With r2SCAN meta-GGA, we obtain for antifluorite dipotassium oxide a bulk modulus B of 32 GPa.
Calculations on alpha-AlBaCaF7 with r2SCAN meta-GGA yield a bulk modulus B of 69 GPa.
Calculations on Hf2Mo3Si4 (hafnium molybdenum silicide) (P41212) with r2SCAN meta-GGA yield a bulk modulus B of 206 GPa.
Calculations on CdGeI4 (C2/m) with r2SCAN+rVV10 yield a bulk modulus B of 18 GPa.
Calculations on V6MnGe (vanadium manganese germanide) (Pm-3) with r2SCAN meta-GGA yield a bulk modulus B of 166 GPa.
With r2SCAN meta-GGA, we obtain for Pd4Se (P-421c) a bulk modulus B of 149 GPa.
Calculations on intermetallic TaMo (Cmmm) with r2SCAN meta-GGA yield a bulk modulus B of 235 GPa.
With r2SCAN meta-GGA, we obtain for Sc2AsTe (R-3m) a bulk modulus B of 78 GPa.
With r2SCAN+rVV10, we obtain for intermetallic Cr2Rh3 (Cmcm) a bulk modulus B of 205 GPa.
With r2SCAN meta-GGA, we obtain for D019 Mn3Sn a bulk modulus B of 76 GPa. Measurements on it find a bulk modulus of 64.5 GPa (hexagonal kagome, antiferromagnetic, single crystal, 300 K, resonant ultrasound spectroscopy).
With r2SCAN meta-GGA, we obtain for intermetallic ZrPd6Zn (P4/mmm) a bulk modulus B of 176 GPa.
Calculations on intermetallic La3Ni2Sn3 (Cmcm) with r2SCAN+rVV10 yield a bulk modulus B of 73 GPa.